Simulation summary

SrNbSbO6 in #8, constrained to the BaNbSbO6 lattice | PBEsol | calculated energy gap: 2.79 eV
K3Mg2F7 in #139 | MS0 | effective mass of electrons: 0.61 m₀
NaBiHf2O6 in #146 | HSE03+SOC (remark: without LO-TO splitting) | top zone-centre optical mode: 806 cm⁻¹
ZrTi2AgN in #123, -1% uniaxial deformation along [110] | r²SCAN | mean transverse strain ε_trans: 0.266 %
BeHg3S4 in #215 | vdW-DF3-opt2 | ΔH_mix relative to BeS (F-43m) and HgS (F-43m): 42.35 meV per atom
ottemannite ditin trisulfide in #62, (001)-plane biaxial strain: -1.5% | rVV10 | mean atomic volume: 24.2 Å³/atom; vs experiment: unstrained Sn2S3 (Pnma): volume 23.28 Å³/atom (diffraction)
NbMoN in #157 | r²SCAN | mean atomic volume: 12.8 Å³/atom
WV3C4 in #25 | r²SCAN+SOC | calculated energy gap: 0.00 eV
Ga4Te3Se in #6 | PET-OMat-S+D3(BJ) (machine-learned potential) (remark: without LO-TO splitting) | top zone-centre optical mode: 281 cm⁻¹
VFeRhPt in #47, +1% uniaxial deformation along [001] | TM (remark: doubtful) | DOS within ~0.2 eV of E_F: 0.514 states/eV per atom | mean Fermi speed: 3.700 10⁵ m/s | degree of spin polarisation around E_F: -73.39 % | max. atomic spin moment m_s: 2.763 μ_B
AgCuGa2S2Te2 in C2 | HISS | directionally averaged hole effective mass (harmonic mean): 0.311 m₀ | Hill shear modulus: 25.33 GPa | Hill Young's modulus E_H: 66.36 GPa | highest Γ-point phonon frequency of the simulation cell: 337.7 cm⁻¹ | Poisson's ratio (Hill): 0.310 | longitudinal wave speed c_L in a polycrystal: 4.125 km s⁻¹
BiSc3S2Te4 in #160 | SG4 (remark: doubtful: it includes the strain energy of another functional's geometry) | formation energy: -1.02 eV per atom